DFT results

With PBE, we obtain for trigonal Al2CaSi2 in #164 (+3% biaxial strain in the (0001) plane) a mean atomic volume of 22.1 Å³ per atom. Experiment gives unstrained Al2CaSi2 (P-3m1) a volume of 21.11 Å³/atom (diffraction).
With PET-MAD-S 1.6+D3(BJ) (machine-learned potential), we obtain for trigonal Te (+1.6% biaxial strain in the (0001) plane) a mean atomic volume of 35.5 Å³ per atom. Experimentally, unstrained Te (P3121) has a volume of 34.00 Å³/atom (diffraction).